crystal	symmetry	system	theory	B0 [GPa]	experiment
RbNa6Zn8InF24	R3	-	r2SCAN+rVV10	86	-
beta-NiS	-	non-spin-polarized	r2SCAN meta-GGA	132	NiS (R3m): bulk modulus = 111 GPa (single crystal, single-crystal X-ray diffraction to 34.7 GPa)